{"compound": "InAl5Sb6", "space_group": "Pm", "method": "HSE06@PBE", "calculated band-gap energy [eV]": 1.59}
{"compound": "MgSnSi2O6", "space_group": "C2/c", "system": "(001) face, 10.3 Å thick film", "method": "HISS", "calculated band-gap energy [eV]": 4.34}
{"compound": "Ta4WC5", "space_group": "C2/m", "system": "(100) face, 18.0 Å thick film", "method": "vdW-DF-cx", "DOS within ~0.2 eV of EF [states/eV per atom]": 0.365}
{"compound": "Ba2Au", "space_group": "P-3m1", "method": "HISS", "DOS within ~0.4 eV of EF [states/eV per atom]": 0.729}
{"compound": "RbIrPoO6", "space_group": "P312", "system": "(11-20) surface, 5.5 Å film", "method": "DFT-PBEsol", "magnetization M [Bohr magnetons per atom]": 0.00}
{"compound": "CdZnSSe", "space_group": "R3m", "system": "V(Se)[0] defect (site 3 of 4), supercell of 48 atoms", "method": "DFT (LDA)", "calculated largest eigenvalue gap in the neighborhood of the Fermi level [eV]": 0.314, "calculated highest occupied to lowest unoccupied eigenvalue gap [eV]": 0.314, "observed": "Cd0.5Zn0.5S0.5Se0.5 (wurtzite, P63mc): band gap = 2.45 eV (film, 300 K, optical transmission)"}
{"compound": "FeB-type TiSi", "space_group": "Pnma", "system": "Ag substituting for Ti, 1 in 16", "method": "DFT-PBEsol", "energy of substitution [eV]": 3.29}
{"compound": "CuMnSnSe4", "space_group": "Imma", "method": "DFT-PBEsol", "DOS within ~0.4 eV of EF [states/eV per atom]": 0.386, "spin polarization around the Fermi energy [%]": -4.18, "largest single-site spin moment (m_max) [μB]": 3.069}
{"compound": "MgHgZn2SeS3", "space_group": "Cm", "method": "SevenNet-l3i5 (machine-learned potential)", "compression modulus [GPa]": 56}
{"compound": "Hf2MoIn", "space_group": "P4/mmm", "system": "(110) face, 4.8 Å thick film", "method": "DFT-PBEsol", "specific surface energy [J m-2]": 1.90}
{"compound": "Nb3B4", "space_group": "Immm", "method": "DFT-PBEsol", "calculated band-gap energy [eV]": 0.00, "observed": "band gap = 0 eV (metallic, no gap)"}
{"compound": "Sc2Zr2N3", "system": "(001)-oriented slab, thickness t ≈ 11 Å (ordered-cell indices)", "method": "DFT-HSE06", "E_vac − EF [eV]": 3.46}
{"compound": "Ru2PtAl3", "space_group": "P4/mmm", "method": "DFT-PBEsol", "c33 [GPa]": 366.5, "c44 [GPa]": 111.3, "Poisson's ratio (Hill)": 0.290, "longitudinal wave speed cL in a polycrystal [km s⁻¹]": 6.005, "polycrystalline transverse sound velocity [km s⁻¹]": 3.264, "Debye temperature (elastic) [K]": 455.8}
{"compound": "ZnCd5B2P2O14", "space_group": "P1", "method": "DFT-r2SCAN", "enthalpy of formation [eV per atom]": -2.03}
{"compound": "Mn7Fe", "space_group": "Fm-3m", "system": "Fe(Mn)[0] defect (next to 12 Mn), supercell of 32 atoms", "method": "DFT-r2SCAN", "remark": "doubtful", "total spin moment per cell [μB]": 116.4}
{"compound": "La5Al2Sn", "space_group": "I4/mcm", "system": "V(La)[0] defect (14-fold site), supercell of 32 atoms", "method": "DFT-HSE06", "DOS within ~0.4 eV of EF [states/eV per atom]": 0.793}
{"compound": "CoNbGe2", "space_group": "P4/nmm", "system": "(100) surface, 5.5 Å film", "method": "DFT-r2SCAN", "specific surface energy [J m-2]": 2.03}
{"compound": "PdNiGe", "space_group": "P-62m", "system": "(10-10) face, 21.5 Å thick film", "method": "DFT-PBEsol", "specific surface energy [J m-2]": 1.76}
{"compound": "Ge5Si7", "space_group": "P2", "system": "Bi(Ge) defect (site 1 of 3), on 1 of 10 sublattice sites", "method": "r2SCAN+SOC", "energy of substitution [eV]": 1.70}
{"compound": "SrScAgSeTe2", "space_group": "Cmcm", "system": "(110) face, 8.1 Å thick film", "method": "DFT-HSE06", "specific surface energy [J m-2]": 0.45}
{"compound": "InAlTe3", "space_group": "R3m", "system": "Co(Al) defect, on 1 of 7 sublattice sites", "method": "HSE12", "remark": "doubtful: the result may have an error that comes from the set-up or the analysis", "DOS within ~0.4 eV of EF [states/eV per atom]": 0.011}
{"compound": "Sc2GaAl2N5", "space_group": "Imm2", "system": "Ga(i)[0] defect, 50-atom host supercell, chemical potentials taken from the elemental phases", "method": "DFT-PBEsol", "formation enthalpy [eV]": 5.97}
{"compound": "L12 PuPd3", "space_group": "Pm-3m", "system": "(111) face, 9.3 Å thick film", "method": "vdW-DF-cx", "remark": "doubtful: it includes the strain energy of another functional's geometry", "specific surface energy [J m-2]": 1.77}
{"compound": "ZnP2", "space_group": "Pna2_1", "system": "(100) face, 4.6 Å thick film", "method": "DFT-PBEsol", "VBM depth below vacuum [eV]": 5.08}
{"compound": "Pb2SeTe", "space_group": "R3m", "system": "(11-20) face, 8.7 Å thick film", "method": "DFT-r2SCAN", "CBM depth below vacuum [eV]": 3.37}
{"compound": "AgZnGaTe3", "space_group": "Cm", "system": "(010) surface, 10.8 Å film", "method": "DFT-HSE06", "calculated min. direct gap [eV]": 2.065}
{"compound": "WIrCo2", "space_group": "Cmcm", "system": "(110) face, 9.1 Å thick film", "method": "optB88-vdW", "remark": "doubtful: it includes the strain energy of another functional's geometry", "specific surface energy [J m-2]": 3.05}
{"compound": "Ir5Rh4Co", "space_group": "P4/mmm", "method": "PET-OMat-S (machine-learned potential)", "arithmetic mean of the Voigt and Reuss shear moduli [GPa]": 174.9, "E_VRH [GPa]": 434.8, "c11 [GPa]": 536.6, "c12 [GPa]": 121.3, "c13 [GPa]": 193.2, "c33 [GPa]": 449.8}
{"compound": "Sc4O", "space_group": "C2/c", "system": "Mo substituting for Sc (14-fold site), 1 in 24", "method": "r2SCAN+rVV10", "DOS within ~0.4 eV of EF [states/eV per atom]": 0.739, "spin polarization around the Fermi energy [%]": -25.22, "total spin moment per cell [μB]": 12.24, "largest single-site spin moment (m_max) [μB]": 0.509}
{"compound": "HfSnGe2O8", "space_group": "C2/m", "method": "MS1", "calculated largest eigenvalue gap in the neighborhood of the Fermi level [eV]": 2.422, "calculated highest occupied to lowest unoccupied eigenvalue gap [eV]": 2.422}
{"compound": "TaSn3S7Se", "space_group": "P3m1", "system": "V(S)[0] defect (site 5 of 7), 36-atom host supercell, chemical potentials taken from the elemental phases", "method": "HSE06+D3(BJ)", "remark": "doubtful: it includes the strain energy of another functional's geometry", "formation enthalpy [eV]": 1.89}
{"compound": "Cd5SSe4", "space_group": "Cm", "system": "Zn(Cd) defect (site 1 of 5), on 1 of 15 sublattice sites", "method": "DFT-HSE06", "calculated largest eigenvalue gap in the neighborhood of the Fermi level [eV]": 1.623, "calculated highest occupied to lowest unoccupied eigenvalue gap [eV]": 1.623}